## orthorhombic Al4Ga2La [#65], (100) face, 10.6 Å film
r2SCAN+SOC results
computed band gap: 0.00 eV

## Y3NbRu4 [P4/mmm], (110) surface, 9.3 Å film
HISS results
computed band gap: 0.00 eV

## hexagonal PdScSi [#187]
DFT (PBEsol) results
computed band gap: 0.00 eV
measured: PdScSi (Pnma): band gap 0 eV (a metal, no gap)

## hexagonal RhMnAs [#186]
HSE06 hybrid DFT results
computed band gap: 0.00 eV

## SnGaMn, (001) slab, about 12 Å thick, with Ge for the outermost Sn
DFT (PBEsol) results
computed band gap: 0.00 eV

## trigonal ZrMgSb2 [#164]
HSE06 hybrid DFT results
computed band gap: 0.00 eV

## orthorhombic Nb2TaGe6 [#21]
OFR2 results
computed band gap: 0.00 eV

## Fe4Ge, (110) film, about 9 Å thick, with Os for the outermost Fe
PBEsol+DMFT results
computed band gap: 0.00 eV